Computed values

In the lab, CeO2 (Fm-3m) shows a formation enthalpy of -1083 kJ/mol, or -3.742 eV/atom (298.15 K). Calculations on ceria (CeO2) (Fm-3m) with PET-OMATPES (a learned potential that was trained on r2SCAN), at its own relaxed structure and not DFT's yield an enthalpy of formation of -3.7 eV per atom.

Measurements on CdS (P63mc) find a bulk modulus of 61.5 GPa. Calculations on zinc-blende CdS with revPBE+D3 yield a bulk modulus B of 59 GPa.

Experiment gives NdFeO3 (Pnma) a volume of 11.82 Å³/atom (293 K, diffraction). Calculations on NdFeO3 (Pnma) with HSE06 yield a V/N of 12 Å3/atom.

As measured, LaFeO3 (Pnma) has a formation enthalpy of -1351 kJ/mol (compiled experimental thermochemistry). With PBE, we obtain for orthorhombic LaFeO3 (Pnma) an enthalpy of formation of -2.4 eV per atom.

Calculations on BaY2ZnO5 (Pnma) with r2SCAN (remark: of the electrons alone, at long wavelengths) yield an optical refractive index of 2.05 and a double refraction of 0.0208.

With MS2, we obtain for LaV2Al20 (Fd-3m) an enthalpy of formation of -0.2 eV per atom.

Calculations on BiPS4 (Ibca) (structure from r2SCAN with the rVV10 vdW correction) with r2SCANh yield a calculated band gap E_g of 2.3 eV.

With LAK, we obtain for zircon-type YAsO4 (I41/amd) an enthalpy of formation of -2.6 eV per atom.

In experiments on Co4Nb2O9 (P-3c1), the volume is 10.93 Å³/atom (297 K, diffraction). With PBE+U, we obtain for corundum-type Co4Nb2O9 a V/N of 11 Å3/atom.

Measurements on TiS3 (P21/m) find a band gap of 1.07 eV (optical absorption). Calculations on TiS3 (P21/m) (on the r2SCAN+rVV10 structure) with HSE06 yield a calculated band gap E_g of 1.1 eV.

Calculations on post-perovskite CaPtO3 with r2SCANh yield a calculated direct gap E_g^dir of 2.80 eV.

As measured, Be2SiO4 (R-3) has a shear modulus of 98.9 GPa (phenacite, single crystal, 298 K, isotropic average), a C11 of 341.9 GPa (phenacite, single crystal, 298 K), a C12 of 148 GPa (phenacite, single crystal, 298 K) and a C13 of 136 GPa. Calculations on Be2SiO4 (R-3) with LDA yield a shear modulus of a randomly oriented polycrystal of 99.2 GPa, a Young's modulus (isotropic average) of 254 GPa, a Poisson's ratio (polycrystalline average) of 0.282, an elastic constant C11 of 332 GPa, an elastic constant C12 of 146 GPa and an elastic constant C13 of 97.7 GPa.